DFT results

Calculations on Co3PdFe (space group Cmcm, #63) with DFT-PBEsol yield a mean atomic volume of 11.6 Å³/atom. With DFT-HSE06, we obtain for Sn2Si3GeSe12 (space group P1, #1) a mean atomic volume of 28.7 Å³/atom. With DFT-PBEsol, we obtain for Hf4Ti4Ni3Pd (space group Pm, #6) a mean atomic volume of 16.5 Å³/atom. Calculations on Ta4Nb3WIr2 (space group Amm2, #38) with DFT-PBEsol (remark: doubtful: it relaxed to a cell whose proportions differ from the given one's by over 8%) yield a mean atomic volume of 16.7 Å³/atom. With DFT-PBEsol, we obtain for SnZn2HgS4 (space group P-42m, #111) a mean atomic volume of 23.6 Å³/atom. With DFT-PBEsol, we obtain for Cu2HgGeTe4 (space group Pmn21, #31) a mean atomic volume of 28.1 Å³/atom. Calculations on RaTe (space group Fm-3m, #225) with DFT-PBEsol yield a mean atomic volume of 45.6 Å³/atom. With DFT-r2SCAN, we obtain for W2Co2NiRh (space group C2, #5) a mean atomic volume of 12.6 Å³/atom. Calculations on Y2NiIn (space group P4/mmm, #123) with MACE-MPA-0 (machine-learned potential) yield a mean atomic volume of 23.1 Å³/atom. Calculations on GePbC (space group P-3m1, #164) with PET-MAD-S 1.6 (machine-learned potential) yield a mean atomic volume of 20.3 Å³/atom. Calculations on Zr3TiNb2Sb2 (space group I4mm, #107) with N12 yield a mean atomic volume of 19.7 Å³/atom. With DFT-PBEsol, we obtain for V3Mo3Si2 (space group R32, #155) a mean atomic volume of 13.4 Å³/atom. Calculations on full-Heusler Ba2AuSb with DFT-HSE06 yield a mean atomic volume of 35.4 Å³/atom. Calculations on NaScTi2O6 (space group R3, #146) with DFT-r2SCAN yield a mean atomic volume of 10.9 Å³/atom. Calculations on Au4In4SnBi3 (space group Pm, #6) with PET-MAD-S 1.6 (machine-learned potential) yield a mean atomic volume of 25.6 Å³/atom. Calculations on ZrCoNiZn (space group F-43m, #216) with DFT-PBEsol yield a mean atomic volume of 13.4 Å³/atom. With DFT-PBEsol, we obtain for L12 NbRh3 a mean atomic volume of 14.2 Å³/atom. In the lab, it shows a volume of 14.34 Å³/atom (diffraction). Calculations on BaCdOPo (space group P63mc, #186) with DFT-PBEsol yield a mean atomic volume of 28.6 Å³/atom. With SG4, we obtain for SrAgAuSiTe3Se (space group P1) a mean atomic volume of 28.1 Å³/atom. With DFT-PBEsol, we obtain for Co4CuAgSn8 (space group C2/m, #12) a mean atomic volume of 18.6 Å³/atom. With SevenNet-0 (machine-learned potential), we obtain for LiMgBN2 (space group I-4m2) a mean atomic volume of 12.9 Å³/atom. Calculations on TaNi5 (space group C2/m, #12) with PET-OMat-S (machine-learned potential) yield a mean atomic volume of 11.8 Å³/atom. Calculations on PbCdSn2Te4 (space group C2/m, #12) with PET-OMat-S (machine-learned potential) yield a mean atomic volume of 32.5 Å³/atom. With DFT-PBEsol, we obtain for NbPtGe (space group P-6m2) a mean atomic volume of 15.7 Å³/atom. Calculations on Sn4Cd3HgS8 (space group P-3m1, #164) with DFT-PBEsol yield a mean atomic volume of 23.8 Å³/atom. Calculations on Ba2Sr2P2O (space group I4/mmm, #139) with SevenNet-0 (machine-learned potential) yield a mean atomic volume of 28.8 Å³/atom. With r²SCAN+SOC, we obtain for TaVGe (space group Imma, #74) a mean atomic volume of 15.0 Å³/atom. With r²SCAN+D3(BJ)-ATM, we obtain for Sc2O (space group I41/amd, #141) a mean atomic volume of 15.3 Å³/atom. With r²SCAN+rVV10, we obtain for SrPb2O2Cl2 (space group C2/m, #12) a mean atomic volume of 23.9 Å³/atom. Calculations on ZrTiNi4Si12 (space group C2/m) with SevenNet-l3i5 (machine-learned potential) (remark: doubtful: it relaxed to a cell whose proportions differ from the given one's by over 8%) yield a mean atomic volume of 14.5 Å³/atom. Calculations on Sc2Zr3Zn2 (space group R3m, #160) with DFT-PBEsol yield a mean atomic volume of 20.0 Å³/atom. Calculations on ScMoB2 (space group Amm2, #38) with DFT-r2SCAN yield a mean atomic volume of 11.4 Å³/atom.